Calculated properties

We ran rev-vdW-DF2 on the (010) surface of Cu2HgGeS3Te (Cm) (7.9 Å film) and found that its theoretical lowest direct band-gap energy E_dir is 1.143 eV. When an ultrathin sheet of Br2S2Zr (P-1) (layer count 4) is calculated with rVV10, the theoretical lowest direct band-gap energy E_dir is 1.379 eV. We ran HSE12s on Br3HgRb(001) surface (C2/m) (10.2 Å thick layer) and found that its theoretical lowest direct band-gap energy E_dir is 3.801 eV. We ran HSE on Ba2BiI(11-20) surface (R-3m) (12.6 Å thick layer) and found that its theoretical lowest direct band-gap energy E_dir is 1.157 eV. We ran HSE on the (11-20) surface of K2SiH6 (potassium hexahydridosilicate) (P-3m1) (5.3 Å thick layer) and found that its theoretical lowest direct band-gap energy E_dir is 2.440 eV. We ran vdW-DF on the (010) surface of LaTaN2O (Pbcm) (11.2 Å film) and found that its theoretical lowest direct band-gap energy E_dir is 1.794 eV. As measured, bulk LaTaN2O (alloy, Imma) has a band gap of 2.0 eV (optical measurement). When the (001) surface of LiO2 (Pbca) (11.0 Å film) is calculated with DFT-LDA, the theoretical lowest direct band-gap energy E_dir is 0.362 eV. When an ultrathin sheet of HfPt4S2Se8 (Cm) (1 monolayer) is calculated with HSE06+D3(BJ), the theoretical lowest direct band-gap energy E_dir is 1.616 eV. We ran HSE12 on BiBrO2Sr(010) surface (P2_1/m) (6.4 Å thick layer) (remark: doubtful: the cell's symmetry or starting geometry may have kept it from a lower structure) and found that its theoretical lowest direct band-gap energy E_dir is 4.596 eV. We ran HSE06+D3(BJ) on an ultrathin sheet of S3SeSnTi (Cm) (1 monolayer) and found that its theoretical lowest direct band-gap energy E_dir is 1.355 eV. When GaSe2Y(11-20) surface (R-3m) (6.0 Å thick layer) is calculated with BEEF-vdW, the theoretical lowest direct band-gap energy E_dir is 0.806 eV. When Br5Fr2Na3(010) surface (C2/m) (9.3 Å thick layer) is calculated with rMS-RPBEl, the theoretical lowest direct band-gap energy E_dir is 4.391 eV.